Computed values

Within r²SCAN, potassium cobalt fluoride (KCoF$_{3}$) [P4/mmm, No. 123] (remark: doubtful: the run may have ended in a false, metastable or unconverged electronic or spin state) is found to have an electronic density of states near the Fermi level (within about 0.4 eV) of 0.699 states/eV per atom and a maximum local spin moment of 2.731 μ_B. Experimentally, it has an ordered moment of 3.33 μB (powder, for Co, neutron diffraction).
Within rVV10, delta-niobium nitride is found to have an electronic density of states near the Fermi level (within about 0.2 eV) of 0.511 states/eV per atom and a mean Fermi speed of 7.702 10⁵ m/s.
cubic gallium phosphide (under biaxial strain of +2% in the (110) plane) was studied in LDA, where its lowest q = 0 optical phonon frequency ν$_{opt}$ (minus sign if imaginary) equals 348.0 cm⁻¹.
In2SSeTe [No. 160] (using the Sb2SSeTe cell parameters) was studied in PBE+D3(BJ), where its average nearest-neighbor distance equals 2.799 Å and its average distance from the In site to its 6 nearest neighbors equals 2.840 Å.
LuSc$_{4}$N$_{5}$ [I4/m, No. 87] was studied in r²SCAN (remark: without LO-TO splitting), where its top zone-centre optical mode equals 577 cm⁻¹.
Within GGA-PBEsol, Ga3AlO6 [Cm] (+3% shear strain between [100] and [010]) is found to have a hole conductivity effective mass (directional harmonic mean) of 2.992 mₑ, a strain energy E$_{s}$ of 2.661 meV per atom and a shear stress σ$_{s}$ of 2.781 GPa.
MgSn$_{3}$O$_{4}$ [Pm, No. 6] was studied in PET-OMat-S (machine-learned potential) (remark: without LO-TO splitting), where its top zone-centre optical mode equals 551 cm⁻¹.
Within MACE-MPA-0 (machine-learned potential), Ta$_{2}$VC$_{2}$Si [I4mm, No. 107] is found to have a c$_{44}$ of 66.85 GPa, a ν$_{VRH}$ of 0.319, a longitudinal wave velocity of the polycrystalline aggregate of 6.105 km s⁻¹, a transverse sound velocity v$_{t}$ of the polycrystalline aggregate of 3.149 km s⁻¹ and a θ$_{D}$ from the mean sound velocity of 445.0 K.
Within GGA-PBEsol, AuLi$_{2}$AsS$_{4}$ [P-42m, No. 111] (remark: doubtful: the gap is so narrow that the bands may be inverted) is found to have a hole conductivity effective mass (directional harmonic mean) of 0.659 mₑ.
Within LDA, ordered SrHf$_{0.5}$Zr$_{0.5}$O$_{3}$ [I4/m, No. 87] (under biaxial strain of +1.6% in the (001) plane) (remark: doubtful) is found to have a hole conductivity effective mass (directional harmonic mean) of 2.342 mₑ.
A free-standing 2D crystal of NbSSe was studied in r²SCAN, where its electronic density of states near the Fermi level (within about 0.2 eV) equals 0.877 states/eV per atom.
CoPtAl$_{2}$ [P4/mmm, No. 123] (fixed CoNiAl$_{2}$ cell) was studied in BLYP, where its electronic density of states near the Fermi level (within about 0.2 eV) equals 0.417 states/eV per atom, its mean Fermi speed equals 5.284 10⁵ m/s, its spin polarisation in the vicinity of the Fermi level equals 1.96 % and its maximum local spin moment equals 0.613 μ_B.
Within SevenNet-0 (machine-learned potential), Fe2CuNi [R-3m] is found to have a V/N of 11.2 Å³ per atom.
SrCa$_{2}$F$_{6}$ [I4/mmm, No. 139] was studied in r²SCAN+D3(BJ), where its bulk modulus equals 86 GPa.
Within GGA-PBE, a free-standing 2D crystal of ordered Sb$_{2}$S$_{1.5}$Se$_{1.5}$ is found to have a calculated minimum direct band gap of 1.210 eV.
Within GGA-PBE, GeSi$_{6}$C$_{7}$ [R3m, No. 160] is found to have a formation energy of -0.17 eV/atom.
Ni5Cu3Al4 [P3m1] (at 5 GPa) was studied in r²SCAN, where its electronic density of states near the Fermi level (within about 0.4 eV) equals 0.459 states/eV per atom.
Within WC, rock-salt titanium nitride [Fm-3m, No. 225] is found to have a V/N of 9.4 Å³ per atom. As measured, TiN (Fm-3m) has a volume of 9.49 Å³/atom (diffraction).
Within GGA-PBE, B$_{3}$Al$_{2}$As$_{5}$ [C2, No. 5] is found to have a low-frequency dielectric constant of 11.9.
PdCo2PtGe2 [P-6m2] was studied in LDA, where its electronic density of states near the Fermi level (within about 0.2 eV) equals 0.971 states/eV per atom, its spin polarisation in the vicinity of the Fermi level equals -37.99 % and its maximum local spin moment equals 0.936 μ_B.
Within GGA-PBE, a free-standing 2D crystal of W$_{2}$MoS$_{5}$Se (uniaxially strained by -0.5% along a shortest lattice vector) (remark: doubtful) is found to have an IP of 5.78 eV.
A free-standing 2D crystal of HfSeTe was studied in GGA-PBE, where its formation energy equals -1.08 eV/atom.
Within GGA-PBE, Mg3CTe [Pm-3m] (+1.2% biaxial strain in the (001) plane) is found to have a calculated minimum direct band gap of 0.693 eV.
ordered SrTi$_{0.5}$Zr$_{0.5}$O$_{3}$ [P4/mmm, No. 123] was studied in r²SCAN, where its m$_{e}$* equals 0.65 mₑ.